Calculated properties

At the rSCAN level, Mg2LiAlTe4 (I-42m, tetragonal) shows a mean electron effective mass of 0.42 m_e. According to DFT-LDA, A15 Ti3Ir has a volume of 14.8 Å³/atom. In the lab, Ti3Ir (Pm-3n) shows a volume of 15.64 Å³/atom (diffraction). At the revM11 level, BaSrAg2Au2Sn2Se8 (P2, monoclinic) shows a calculated band gap of 5.43 eV. According to HSE06+BSE, Na2ScBiSe2S2 (P2/m, monoclinic) ((001) biaxial strain, ε = +1.5%) has a binding energy of the lowest direct exciton of 0.343 eV.